Within vdW-DF2, InBr (Cmcm) is found to have a V/N of 38.3 Å3/atom. When it is measured, the volume is 32.67 Å³/atom (diffraction).

cubic gadolinium gallium garnet (Ia3̄d, No. 230) was studied in PBE, where its orientation-averaged shear modulus G equals 76.4 GPa, its E (polycrystalline average) equals 196 GPa, its Poisson's ratio of a randomly oriented polycrystal equals 0.283, its elastic modulus C11 equals 246 GPa, its elastic modulus C12 equals 103 GPa and its elastic modulus C13 equals 103 GPa. In the lab, it shows a shear modulus of 88.41 GPa (garnet, single crystal, 293 K, Hill average of single-crystal constants, adiabatic, ultrasonic pulse), a Young's modulus of 225 GPa (garnet, single crystal, average from measured elastic constants, Brillouin scattering), a Poisson's ratio of 0.28 (garnet, single crystal, average from measured elastic constants, Brillouin scattering), a C11 of 285.7 GPa (ultrasonic velocities) and a C12 of 114.9 GPa (garnet, single crystal, 293 K).

Within vdW-DF3-opt2, 3R-cuprous ferrite (remark: the same as without the splitting, since it is a metal in vdW-DF3-opt2) is found to have a top Γ-point phonon frequency ν_max with the long-range dipole-dipole (LO-TO) correction of 672 cm⁻¹.

Within LDA, perovskite potassium trifluorozincate (Pm3̄m, No. 221) (remark: of the electrons alone, at long wavelengths) is found to have an optical refractive index of 1.57 and a birefringence of 0.000. Measurements on it find a refractive index of 1.53 (at 589 nm).

Within B3LYP, olivine-type Mg₂GeSe₄ is found to have a V/N of 25.1 Å3/atom.

Within revPBE+D3, B2 NiAl (Pm-3m) is found to have a lattice parameter a of 2.841 angstrom. When it is measured, a = 2.887 Å (B2).

Within r²SCAN+D4, A15 V₃Sn is found to have a V/N of 15.7 Å3/atom. Measurements on it find a volume of 15.35 Å³/atom (diffraction).

Within r²SCAN+D4, rutile-type ferrous fluoride is found to have a B_0 of 113 GPa. Experiment gives it a bulk modulus of 100 GPa (rutile, single crystal, 298 K, isothermal, K' fixed at 4.65, X-ray diffraction compression).

triclinic tungsten oxide tetrafluoride (P1̄, No. 2) was studied in revPBE+D3 (remark: D3 may have made this false), where its heat of formation equals -2.48 eV/atom. As measured, WOF4 (C2/m) has a formation enthalpy of -1414.5 kJ/mol (298 K).

cubic CeRh₃ (Pm3̄m, No. 221) was studied in LAK, where its V/N equals 17.4 Å3/atom. Experiment gives it a volume of 16.28 Å³/atom (diffraction).

kesterite Cu2ZnGeS4 (I-4) was studied in revTPSS, where its lattice parameter a equals 5.319 angstrom and its lattice constant c equals 10.555 angstrom. In the lab, it shows a = 5.342, c = 10.51 Å (X-ray diffraction).

galena (lead sulphide) (Fm3̄m, No. 225) was studied in AM05, where its orientation-averaged shear modulus G equals 32.7 GPa, its E (polycrystalline average) equals 82.6 GPa, its Poisson's ratio of a randomly oriented polycrystal equals 0.263, its elastic modulus C11 equals 142 GPa, its elastic modulus C12 equals 15.8 GPa and its elastic modulus C13 equals 15.8 GPa. In the lab, it shows a shear modulus of 32.6 GPa (galena, isotropic mean value for mineral), a Young's modulus of 84 GPa (cubic, 293 K, polycrystal average from single-crystal data), a Poisson's ratio of 0.267 (treated as isotropic solid), a C11 of 126.1 GPa (rock salt, 300 K) and a C12 of 29.8 GPa (300 K).

Within revTPSS, monoclinic calcium metavanadate (C2/m, No. 12) (remark: it relaxed far from the starting structure) is found to have a heat of formation of -2.58 eV/atom. Experimentally, CaV2O6 (C2/m) has a formation enthalpy of -2330 kJ/mol (298 K).

green phase BaTm₂CuO₅ was studied in PBE0 (remark: 4f levels left out), where its calculated electronic band gap equals 4.56 eV.

Within r²SCAN+D3, α-beryllium sulphate is found to have a heat of formation of -1.99 eV/atom. Experiment gives it a formation enthalpy of -288.05 kcal/mol (α, 298 K).

monoclinic Pb₃BiV₃O₁₂ (Cc, No. 9) was studied in B3LYP, where its calculated electronic band gap equals 4.26 eV.